Simulation summary

DFT-PBEsol predicts that WS3 [No. 129] has a volume per atom of 29.0 Å³/atom.
PET-OMAD-S+D3(BJ) (machine-learned potential) predicts that CuAgGa4As2Te4 [No. 21] has a volume per atom of 25.5 Å³/atom.
PET-OMat-S (machine-learned potential) predicts that Hf3Ta3ZrV2 [No. 146] has a volume per atom of 19.1 Å³/atom.
In the lab, Bi2Te3 (R-3m) shows a volume of 33.95 Å³/atom (diffraction). rev-vdW-DF2 predicts that Bi2Te3 [No. 62] has a volume per atom of 34.8 Å³/atom.
DFT-HSE06 gives ordered TaRuGa0.5Al0.5 [No. 38] a volume per atom of 15.0 Å³/atom.
In experiments on MgAg3 (Pm-3m), the volume is 17.34 Å³/atom (diffraction). EAM (force field) predicts that D023 MgAg3 has a volume per atom of 18.2 Å³/atom.
DFT-HSE06 predicts that FeSi-type RuGe has a volume per atom of 14.1 Å³/atom.
DFT-r2SCAN gives GaAl2As3 [No. 31] a volume per atom of 22.8 Å³/atom.
DFT-r2SCAN gives CaMg2CdTeSe3 [Immm] a volume per atom of 24.4 Å³/atom.
DFT-PBEsol gives LiRuO3 [Pnma] a volume per atom of 9.3 Å³/atom.
DFT-PBEsol gives BaSr4Ta4O15 [No. 156] a volume per atom of 13.5 Å³/atom.
DFT-PBEsol gives La4Au3Li [No. 25] a volume per atom of 26.7 Å³/atom.
r2SCAN+D3(BJ) gives ordered As2Te0.5S2.5 [No. 8] a volume per atom of 22.7 Å³/atom.
DFT-HSE06 predicts that RbAlSe2 [No. 15] has a volume per atom of 32.8 Å³/atom.
DFT-HSE06 gives Cr2Ag2SbS6 [No. 12] a volume per atom of 22.8 Å³/atom.
DFT-HSE06 gives RbHgBr3 [No. 12] a volume per atom of 39.3 Å³/atom.